Q: What does GW (G0W0 from PBE) give for rock-salt calcium telluride (space group Fm-3m, no. 225)?
A: The computed band-gap energy is 2.77 eV.
In the lab, CaTe (Fm-3m) shows an optical gap of 4.1 eV.